Calculated properties

When D022 TiAl3 [I4/mmm] is calculated with r2SCAN+rVV10, the net magnetic moment is 0.00 μB/atom.
As measured, Cl1 Cu1 O2 Sr2 (P3121) has a volume of 21.34 Å³/atom (diffraction). We ran r2SCAN+rVV10 on Cl1 Cu1 O2 Sr2 [R-3m] and found that its volume is 20.9 Å³/atom.
We ran r²SCAN on a (211)-oriented Ru1 Si31 surface [I-43m] (remark: may be polar) and found that its surface energy is 1.52 J/m2.
When La3 O1 Pb1 [Pm-3m] is calculated with r2SCAN+rVV10, the formation energy is -1.66 eV/atom.
We ran r2SCAN+rVV10 on Heusler Cu2HfAl and found that its bulk modulus is 153 GPa.
We ran r²SCAN on As31 Ga32 N1 [P-43m] (spin-restricted) and found that its formation energy is -0.43 eV/atom.
When a substitutional In impurity at the Zr site (In_Zr) in N2 O1 Zr2 [C2/m] is calculated with the study of a defect (r2SCAN, against HSE06's band edges, with one trapped carrier's self-interaction removed), the defect's formation energy in mid-gap, under the growth that favours it is 2.10 eV, the peak of the defect's emission is 1.84 eV and the defect's classical barrier to capture is 1.07 eV.
We ran r²SCAN on Ga2 Mg2 Y1 [P4/mmm] and found that its volume is 21.3 Å³/atom.
When As1 Se1 Y2 [P4/mmm] is calculated with r2SCAN+rVV10, the formation energy is -2.00 eV/atom.
We ran r2SCAN+rVV10 on a (10-14)-oriented beta-MoB2 surface [R-3m] and found that its work function is 4.84 eV.
When a (100)-oriented C1 Pb1 Ti3 surface [Pm-3m] is calculated with r2SCAN+rVV10, the surface energy is 1.72 J/m2.
When I1 Si1 Y1 [P-3m1] is calculated with r2SCAN+rVV10, the net magnetic moment is 0.00 μB/atom.
We ran r²SCAN on ScAuAl [P-62c] and found that its density is 8.09 g/cm³, its energy above competing phases is -94 meV/atom, its cohesive energy is 4.51 eV/atom and its states at Fermi level is 0.40 per eV per atom.
When a (112)-oriented Ca2 Ir2 Mg1 surface [Immm] is calculated with r²SCAN, the work function is 3.44 eV.
When a (221)-oriented Cu2 Zn1 Zr1 surface [Fm-3m] is calculated with r2SCAN+rVV10, the surface energy is 2.23 J/m2.
We ran HSE06 on Br1 Cu1 O2 Sr2 [R-3m] and found that its calculated least direct gap is 4.23 eV.